Simulation summary

Task: estimate the PET-OMat-S (machine-learned potential) result for LaTi2Ga4 [I4/mmm, no. 139].
Answer: volume 18.8 Å³/atom

Q: What does PBEsol+D3(BJ) give for barium trisulfide [Aea2, no. 41]?
A: The volume is 25.9 Å³/atom.
In the lab, BaS3 (P21212) shows a volume of 24.16 Å³/atom (diffraction).